Simulation summary

Calculations on TiTaGe2 in No. 47 with DFT (PBE) yield an E_f of -0.18 eV per atom. With DFT (PBEsol), we obtain for PdSiGe in No. 119 an E_f of -0.02 eV per atom. With PET-OMat-S (machine-learned potential), we obtain for Tl2CdCl4 in I4/mmm an E_f of -1.20 eV per atom. With PET-MAD-S 1.6 (machine-learned potential), we obtain for RuWN in No. 129 an E_f of -0.08 eV per atom. With r2SCAN meta-GGA, we obtain for Sc2BSi2 in No. 139 an E_f of -0.12 eV per atom. With DFT (PBEsol), we obtain for ordered Na0.5Li0.5NO3 in No. 148 an E_f of -1.08 eV per atom. Calculations on YTiGa in P4/nmm with DFT (PBEsol) yield an E_f of -0.44 eV per atom. Calculations on ilmenite-type MgTiO3 with DFT (PBEsol) yield an E_f of -3.08 eV per atom. When it is measured, the formation enthalpy is -1571.8 kJ/mol (298 K). With DFT-LDA, we obtain for RbSnAs in No. 186 an E_f of -0.40 eV per atom. With DFT (PBE), we obtain for otavite (CdCO3) in R-3c an E_f of -1.36 eV per atom. Measurements on it find a formation enthalpy of -750.6 kJ/mol (otavite, 298 K). With r2SCAN meta-GGA, we obtain for Ru2RhAg in P3m1 an E_f of 0.20 eV per atom. Calculations on ordered Ta0.5Nb0.5C in No. 115 with DFT (PBEsol) yield an E_f of -0.02 eV per atom. With r2SCAN meta-GGA, we obtain for W2IrPt in No. 25 an E_f of -0.28 eV per atom. With r2SCAN meta-GGA, we obtain for NbTi2C3 in P-3m1 an E_f of -0.95 eV per atom. With r2SCAN meta-GGA, we obtain for V2MoB6 in No. 166 (remark: doubtful: it includes the strain energy of another functional's geometry) an E_f of -0.60 eV per atom. Calculations on ordered Rb0.25K0.75F in No. 221 with DFT (PBEsol) yield an E_f of -2.70 eV per atom. With PET-OMAD-S (machine-learned potential), we obtain for WSiN2 in No. 156 an E_f of -0.70 eV per atom. With PET-OMat-S (machine-learned potential), we obtain for BaAu2S2 in I4/mmm an E_f of -0.61 eV per atom. With r2SCAN+SOC, we obtain for BaRh2 in No. 227 an E_f of -0.15 eV per atom. With r2SCAN+SOC, we obtain for AlB2N2P in No. 156 an E_f of -0.73 eV per atom. With r2SCAN meta-GGA, we obtain for Nb4Si2CN in No. 164 an E_f of -0.70 eV per atom. With r2SCAN meta-GGA, we obtain for rock-salt ZrN in No. 225 an E_f of -1.94 eV per atom. In experiments on it, the formation enthalpy is -87 kcal/mol (298 K). With DFT (PBEsol), we obtain for TiTaRuAl in No. 99 an E_f of -0.32 eV per atom. Calculations on HfMoC in No. 160 with r2SCAN meta-GGA yield an E_f of -0.44 eV per atom. With DFT (PBE), we obtain for IrO2 in No. 136 an E_f of -0.80 eV per atom. Experiment gives it a formation enthalpy of -243 kJ/mol (298 K, Barin thermochemical tables). Calculations on GaAl2P2As in Cm with PBEsol+D3 (remark: doubtful: it includes the strain energy of another functional's geometry) yield an E_f of -0.47 eV per atom. Calculations on D022 NbGa3 with PET-OMAD-S (machine-learned potential) yield an E_f of -0.36 eV per atom. With DFT-LDA, we obtain for Hf2TiCN2 in No. 156 (remark: doubtful: it includes the strain energy of another functional's geometry) an E_f of -1.76 eV per atom. With DFT (PBEsol), we obtain for SbCuS2 in No. 156 an E_f of -0.24 eV per atom. In the lab, SbCuS2 (Pnma) shows a formation enthalpy of -126.9 kJ/mol (powder, 298 K, EMF with a Cu+ solid electrolyte). With DFT (PBEsol), we obtain for W3Ta in No. 131 an E_f of 0.06 eV per atom. Calculations on Hf2MoTiN4 in No. 139 with r2SCAN+SOC (remark: doubtful: it includes the strain energy of another functional's geometry) yield an E_f of -1.47 eV per atom. Calculations on NbRe2 in No. 139 with DFT-LDA yield an E_f of 0.01 eV per atom.